Computed values

Within r2SCAN+rVV10, CsDyW₂O₈ (cesium dysprosium tungsten oxide) in C2/c, No. 15 is found to have a cell volume per atom of 13.5 A^3/atom.
Within r2SCAN meta-GGA, LiCuMnO₄ (lithium copper manganese oxide) in Imma, No. 74 is found to have a cell volume per atom of 9.7 A^3/atom.
In₇GaSb₈ (indium gallium antimonide) in F4̄3m, No. 216 was studied in r2SCAN+rVV10, where its cell volume per atom equals 33.9 A^3/atom.
Ni5Ga3 in Cmmm was studied in r2SCAN meta-GGA, where its cell volume per atom equals 11.5 A^3/atom. In experiments on Ni5Ga3 (Cmmm), the volume is 11.92 Å³/atom (diffraction).
Within optB86b-vdW, ZrNF in P2₁/m, No. 11 is found to have a cell volume per atom of 12.7 A^3/atom.
Within r2SCAN meta-GGA, La8Ni16Zn8Al32C in Fmmm (no spin) is found to have a cell volume per atom of 16.7 A^3/atom.
Within r2SCAN meta-GGA, Ba₅SrIr₄O₁₈ (barium strontium iridium oxide) in C2, No. 5 is found to have a cell volume per atom of 14.3 A^3/atom.
Within r2SCAN meta-GGA, Co2MnGe in P4/mmm is found to have a cell volume per atom of 11.6 A^3/atom.
Sc30Ti6N36F in P1 (no spin) was studied in r2SCAN meta-GGA, where its cell volume per atom equals 11.0 A^3/atom.
Within r2SCAN meta-GGA, NaNb₃O₈ (sodium niobium oxide) in Pmmn, No. 59 is found to have a cell volume per atom of 14.2 A^3/atom. When it is measured, the volume is 14.05 Å³/atom (diffraction).
Within r2SCAN meta-GGA, Zn₂GeS₄ in I4̄2m, No. 121 is found to have a cell volume per atom of 21.2 A^3/atom.
Within HSE06+D3, InB₃₁N₃₂ in Imm2, No. 44 is found to have a cell volume per atom of 9.0 A^3/atom.
Ba₅P₄ (barium phosphide) in Pnma, No. 62 was studied in r2SCAN+rVV10, where its cell volume per atom equals 32.2 A^3/atom. As measured, it has a volume of 32.10 Å³/atom (diffraction).
Within r2SCAN+rVV10, Nb₂PdTe₆ (niobium palladium telluride) in P3̄1m, No. 162 (spin-paired calculation) is found to have a cell volume per atom of 27.4 A^3/atom.
Within r2SCAN meta-GGA, ScGaO₃ (scandium gallium oxide) in C2/m, No. 12 is found to have a cell volume per atom of 11.8 A^3/atom.
Within r2SCAN+rVV10, AgHg2 in I4/mcm is found to have a cell volume per atom of 21.7 A^3/atom.